Simulation summary

We ran MS2 on V2OTeI2 (P4mm) (at 8 GPa) and found that its calculated energy band gap is 0.0 eV.

In the lab, Ti (Im-3m) at ambient pressure shows a volume of 17.68 Å³/atom (298 K, diffraction). When beta-Ti (external pressure of 20 GPa) is calculated with PBEsol, the volume per atom is 14 Å³/atom.

When orthorhombic Sn8AuPd (C222, orthorhombic) is calculated with r2SCAN, the N(E) within ~0.2 eV of EF is 0.371 states/eV per atom.

When W2MoC3 (P-6m2) (-1% uniaxial strain along [11-20]) is calculated with PBE, the volume per atom is 10 Å³/atom.

When GaBNSb (R3m) (at 12 GPa) is calculated with PBE, the N(E) within ~0.2 eV of EF is 0.138 states/eV per atom.

When YGaO3 (P63/mmc) is calculated with PBE, the volume per atom is 13 Å³/atom.

When GaP (F-43m) is measured, the volume is 20.24 Å³/atom (diffraction). We ran GFN1-xTB (tight binding) on hexagonal GaP (P6_3/mmc, hexagonal) and found that its volume per atom is 19 Å³/atom.

When a freestanding sheet of Pt2Hf2Se3S5 (biaxially strained in plane by +3%) is calculated with HSE06@PBE, the electron affinity (EA) is 4.5 eV.

As measured, unstrained Fe0.5Ni0.5 (alloy, Fm-3m) has an ordered moment of 2.6 μB (for Fe, neutron diffraction and magnetometry). We ran PBEsol on L10 FeNi (P4/mmm) (+2% biaxial strain in the (001) plane) and found that its N(E) within ~0.2 eV of EF is 0.653 states/eV per atom, its average vF is 4.518 10⁵ m/s, its degree of spin polarisation around EF is -45.57 %, its largest on-site spin moment is 2.588 μ_B, its ΔE vs. the undeformed cell is 7.255 meV atom⁻¹ and its avg. in-plane stress (+ = tension) is 5.326 GPa.

We ran PET-OMAD-S (machine-learned potential) on SnPbSeTe (P4/mmm) (-3% uniaxial strain along [001]) and found that its ΔE vs. the undeformed cell is 11.85 meV atom⁻¹ and its stress along the uniaxial loading direction (positive for tension) is -4.501 GPa.

We ran PBE+D3(BJ) on a freestanding sheet of GeSnI4 (remark: doubtful) and found that its harmonic average of the effective mass of holes over crystal directions is 1.196 m₀.

When rhombohedral ZnCaTe2 (R-3m, rhombohedral) is calculated with PBEsol, the wavenumber of the lowest-lying optical phonon at the Brillouin zone centre (negative if imaginary) is 65.72 cm^-1.

When orthorhombic Ti2ScKO6 (Amm2, orthorhombic) is calculated with HSEsol, the calculated minimum direct band gap is 4.652 eV.

We ran PBEsol on hexagonal Li3Mn2La (P6/mmm, hexagonal) (remark: not the ground state) and found that its net magnetic moment μ is 1.1 μ_B/atom.

We ran r2SCAN on trigonal CdHfCs2Br6 (P-3m1, trigonal) (remark: doubtful: it includes the strain energy of another functional's geometry) and found that its formation enthalpy is -1.6 eV atom⁻¹.

We ran PBE on tetragonal ZrGeO4 (I-4m2, tetragonal) and found that its calculated energy band gap is 2.6 eV.

When tetragonal Sn2HfBa3O9 (P4/mmm, tetragonal) (under uniaxial strain of +1% in the [110] direction) is calculated with PET-MAD-S 1.6 (machine-learned potential), the volume per atom is 14 Å³/atom.

When tetragonal H2Se (P4_2nm, tetragonal) is calculated with GW (G₀W₀@PBE), the calculated energy band gap is 5.6 eV.

When orthorhombic MoCr3N2 (Imm2, orthorhombic) is calculated with MACE-MPA-0 (machine-learned potential) (remark: without LO-TO splitting), the highest optical phonon frequency at Γ is 503 cm^-1.

When monoclinic SnHfSe2Te2 (Pm, monoclinic) (ε_biax = +2.4% in the (100) plane, all other strains zero) is calculated with LDA, the calculated energy band gap is 0.0 eV.

When ScMnP (I41md) is calculated with PBE, the net magnetic moment μ is 0.0 μ_B/atom.

When monoclinic NiCo3GeSi3 (Pm, monoclinic) (in the Pt3NiGeSi3 lattice) is calculated with r2SCAN, the calculated energy band gap is 0.0 eV.

We ran PBEsol on TiS (P-6m2) and found that its average vF is 2.207 10⁵ m/s.

Experiment gives BaZr0.5Sn0.5O3 (alloy, Pm-3m) a band gap of 4.2 eV (UV-vis diffuse reflectance at room temperature). When tetragonal SnZrBa2O6 (P4/mmm, tetragonal) is calculated with PBEsol, the calculated minimum direct band gap is 3.612 eV.